Simulation summary

vanadium disilicide (012) surface [F222] by r2SCAN => work function 4.46 eV [experiment: VSi2 (P6422): work function = 4.63 eV (photoemission in ultrahigh vacuum)]
LiTi3O4 [C2/m], (101) surface by r2SCAN => work function 1.99 eV
ScZr4Os5 (501) surface [P4/m] by r2SCAN => work function 3.53 eV
CsAu4 [Fmmm], (001) surface by r²SCAN+rVV10 => work function 1.53 eV
Hf2Au3 (112) surface [I4/mmm] by r²SCAN+rVV10 => work function 4.05 eV
TiMoC2 (100) surface [I4_1/amd] by PBEsol => work function 4.00 eV
Rb2Zn2As2Br (001) surface [I4/mmm] by r2SCAN => work function 5.64 eV
Sr2TiTaO6 (111) surface [Fm-3m] by r2SCAN => work function 2.67 eV
BaNi2P4 (011) surface [Immm], without spin polarization by r2SCAN => work function 2.61 eV
TiSiTe [P-3m1], (0001) surface by r²SCAN+rVV10 => work function 5.28 eV
Mg2Rh3Sb (0001) surface [R-3m] by PBEsol => work function 4.11 eV
Pt2Ga [Fm-3m], (100) surface by r2SCAN => work function 4.95 eV
Sr2LaCu3O7 (103) surface [Pmmm] by r2SCAN => work function 4.88 eV
Ba3Au4Al4 (101) surface [Immm] by r2SCAN => work function 3.26 eV
Zr3Ag (221) surface [Pm-3m] by r²SCAN+rVV10 => work function 3.71 eV
HfTiB4 [P6/mmm], (10-12) surface by r2SCAN => work function 4.36 eV
Ba2MgTaO6 [Fm-3m], (210) surface by r2SCAN => work function 5.24 eV
TaW2B (116) surface [I4_1/amd] by r2SCAN => work function 4.51 eV
CoNi2Si6 [C2/c], (33-1) surface, no spin by PBEsol => work function 4.93 eV
LiCd3 (110) surface [Pm-3m] by LDA => work function 4.29 eV
Na6CaLaTe2 (110) surface [P4/nmm] by r2SCAN => work function 2.81 eV
Sc2MoC2Se [P-3m1], (01-12) surface by r2SCAN => work function 3.78 eV
SrPd2Al2 (105) surface [I4/mmm] by r2SCAN => work function 3.25 eV
PtTe (0001) surface [R-3m] by r²SCAN+D4 => work function 4.70 eV
ZrGeSi (131) surface [Cmcm] by r2SCAN => work function 4.32 eV
TiV2B4 (010) surface [Immm] by r2SCAN => work function 3.83 eV
Al2Ti5Si2N10 [P-3m1], (0001) surface by r2SCAN => work function 3.15 eV
TaPd2 (031) surface [Immm] by r²SCAN+rVV10 => work function 4.79 eV
Ta2W3Ge2Si8 (105) surface [I4/mmm] by r²SCAN+rVV10 => work function 5.09 eV
LiSrO (110) surface [P4/nmm] by r2SCAN => work function 2.20 eV
CsSbTe (001) surface [P2_1/m] by PBEsol => work function 3.42 eV
zirconium monoxide (101) surface [C2/m] by r2SCAN => work function 2.45 eV